[rev-vdW-DF2] MnCdS₂ in P4̄m2, No. 115 (remark: not the ground state): strong-absorption onset (α = 10 μm⁻¹) = 2.295 eV, reflectance (589 nm) = 31.05 %, index of refraction at 589 nm = 3.506, k (589 nm) = 0.194, index of refraction at 193 nm = 2.072, k (193 nm) = 1.816
[PBEsol] Sr₂HfPtO₆ in Fm3̄m, No. 225, external pressure of 10 GPa: strong-absorption onset (α = 10 μm⁻¹) = 4.419 eV, reflectance (589 nm) = 15.95 %, index of refraction at 589 nm = 2.330, k (589 nm) = 0.000
[PBEsol] Sr₂LaRuO₆ in P1̄, No. 2: strong-absorption onset (α = 10 μm⁻¹) = 2.026 eV, reflectance (589 nm) = 27.24 %, index of refraction at 589 nm = 3.068, k (589 nm) = 0.564, index of refraction at 193 nm = 2.309, k (193 nm) = 1.390
[HSE06+D3(BJ)] ZnSeO₄ in I4₁/a, No. 88, uniaxial strain ε = -0.75% along [100]: strong-absorption onset (α = 10 μm⁻¹) = 5.497 eV, reflectance (589 nm) = 9.246 %, index of refraction at 589 nm = 1.874, k (589 nm) = 0.000, index of refraction at 193 nm = 2.187, k (193 nm) = 0.363
[PBE0-1/3] NaBe₂Zn₂P₃ in R3m, No. 160, ordered, space group R3m, 67% unlike pairs: strong-absorption onset (α = 10 μm⁻¹) = 3.837 eV, reflectance (589 nm) = 22.54 %, index of refraction at 589 nm = 2.808, k (589 nm) = 0.000, index of refraction at 193 nm = 3.338, k (193 nm) = 2.547
[TM] 2H-WTe₂, external pressure of 3 GPa: strong-absorption onset (α = 10 μm⁻¹) = 1.408 eV, reflectance (589 nm) = 45.74 %, index of refraction at 589 nm = 4.760, k (589 nm) = 1.383, index of refraction at 193 nm = 1.619, k (193 nm) = 2.066
[PBEsol] FrKScAgCl₆ in F4̄3m, No. 216: strong-absorption onset (α = 10 μm⁻¹) = 3.959 eV, reflectance (589 nm) = 12.10 %, index of refraction at 589 nm = 2.067, k (589 nm) = 0.000, index of refraction at 193 nm = 2.000, k (193 nm) = 0.464
[PBEsol] Sr5BiPO2 in Cm, on the lattice of Ba5BiPO2: strong-absorption onset (α = 10 μm⁻¹) = 1.556 eV, reflectance (589 nm) = 37.55 %, index of refraction at 589 nm = 3.455, k (589 nm) = 1.510, index of refraction at 193 nm = 1.102, k (193 nm) = 1.249
[DD-RSH-CAM] Al₅H₉ in I4mm, No. 107: strong-absorption onset (α = 10 μm⁻¹) = 4.407 eV, reflectance (589 nm) = 10.25 %, index of refraction at 589 nm = 1.942, k (589 nm) = 0.000, index of refraction at 193 nm = 1.792, k (193 nm) = 1.133
[BEEF-vdW] elpasolite Rb₂KYF₆ in Fm3̄m, No. 225: strong-absorption onset (α = 10 μm⁻¹) = 7.988 eV, reflectance (589 nm) = 3.350 %, index of refraction at 589 nm = 1.448, k (589 nm) = 0.000, index of refraction at 193 nm = 1.631, k (193 nm) = 0.018
[HSE06] Rb₂VSeCl₅ in I4mm, No. 107, at the lattice parameters of Rb₂NbSeCl₅: strong-absorption onset (α = 10 μm⁻¹) = 2.519 eV, reflectance (589 nm) = 15.43 %, index of refraction at 589 nm = 2.294, k (589 nm) = 0.006, index of refraction at 193 nm = 2.029, k (193 nm) = 0.328
[AK13] Mg2Zn2SeTe3 in P-4m2: strong-absorption onset (α = 10 μm⁻¹) = 3.355 eV, reflectance (589 nm) = 16.90 %, index of refraction at 589 nm = 2.396, k (589 nm) = 0.000, index of refraction at 193 nm = 2.525, k (193 nm) = 2.119
[HSE06] Ba₃Pb₅O₈ in I4mm, No. 107: strong-absorption onset (α = 10 μm⁻¹) = 3.134 eV, reflectance (589 nm) = 18.57 %, index of refraction at 589 nm = 2.514, k (589 nm) = 0.000, index of refraction at 193 nm = 1.943, k (193 nm) = 1.521
[HSE06] AgCoRhF₆ in P312, No. 149: strong-absorption onset (α = 10 μm⁻¹) = 3.921 eV, reflectance (589 nm) = 7.071 %, index of refraction at 589 nm = 1.724, k (589 nm) = 0.000, index of refraction at 193 nm = 1.603, k (193 nm) = 0.097
[r2SCAN] γ-Ge₃N₄ in Fd3̄m, No. 227, ε_biax = -0.8% in the (110) plane: strong-absorption onset (α = 10 μm⁻¹) = 4.367 eV, reflectance (589 nm) = 19.08 %, index of refraction at 589 nm = 2.551, k (589 nm) = 0.000, index of refraction at 193 nm = 3.112, k (193 nm) = 0.937 [experimental value: unstrained Ge3N4 (Fd-3m): refractive index 2.4 (Brillouin scattering combined with laser ultrasonics)]
[PBEsol] Li₄ZrS₄ in I4̄2m, No. 121: strong-absorption onset (α = 10 μm⁻¹) = 3.486 eV, reflectance (589 nm) = 17.19 %, index of refraction at 589 nm = 2.416, k (589 nm) = 0.000, index of refraction at 193 nm = 1.705, k (193 nm) = 1.104